First-principles data

We ran HSE03 on η-manganese(II) nitride and found that its maximum spin magnetic moment on a single atom is 3.817 Bohr magnetons. Experiment gives it an ordered moment of 3.4 μB (for Mn, 11 K, neutron powder diffraction).